Computed values

| formula | symmetry | expt. | method | result |
|---|---|---|---|---|
| MoFeO₄Br | Cm | - | r²SCAN+U+rVV10 | calculated E_gap 1.50 eV |
| PtK₂Te₂ | Immm | - | PBE | calculated lowest direct bandgap 1.27 eV |
| LiRb₂As₇ | Cm | - | HSEsol | calculated E_gap 2.44 eV |
| Ca₂PCl | R3̄m | - | r2SCAN | formation energy -1.93 eV atom⁻¹ |
| GdLa₄S₄Cl | C2/m | - | r2SCAN | D_calc 5.90 g/cc; formation energy with respect to competing phases 32 meV/atom; atomization energy per atom 5.56 eV atom⁻¹; density of states at the Fermi energy 0.58 per eV per atom |
| Ti₂CO | I4₁/amd | - | r2SCAN | bulk modulus K 240 GPa |
| BaTl₃Cl₅ | P4/nmm | - | r²SCAN+rVV10 | formation energy -1.80 eV atom⁻¹ |
| MnO₂H | Cm | - | r²SCAN+rVV10 | calculated lowest direct bandgap 1.44 eV |
| CaSO4 | P6222 | - | DD-r²SCANH | smallest vertical gap relative to the band gap Eg, both from DD-r2SCANH 0.00 eV |
| rhodochrosite (MnCO₃) | R3̄c | Curie-Weiss temperature = -64.5 K | r²SCAN+U fit to orders | spin-wave bandwidth from exchange constants fitted to magnetic orderings 4 meV; paramagnetic Curie temperature θp by total-energy mapping of magnetic orders -49 K; spin-wave velocity (total-energy mapping) 1.7 km s⁻¹; mean-field T_N from exchange constants fitted to magnetic orderings 37 K |
| LuScB₂O₆ | R3̄ | - | r2SCAN | formation energy -3.30 eV atom⁻¹ |
| Ni₈Rb₉O₁₇ | Imm2 | - | r²SCAN+U | calculated lowest direct bandgap 1.27 eV |
| In₅LiSe₄S₄ | F4̄3m | - | r²SCAN+rVV10 | G 21.8 GPa; elastic modulus 58.5 GPa |
| ZnSc₂Si₂ | P4/mbm | - | r2SCAN | G 73.3 GPa; elastic modulus 177 GPa |
| Cs2BrCl | R-3m | - | r²SCAN+rVV10 | magnetic moment 0.00 μB/atom |
| FeS | Pnnm | FeS (P-62c): volume = 15.08 Å³/atom (294 K, diffraction) | r2SCAN | volume 18.8 A^3/atom |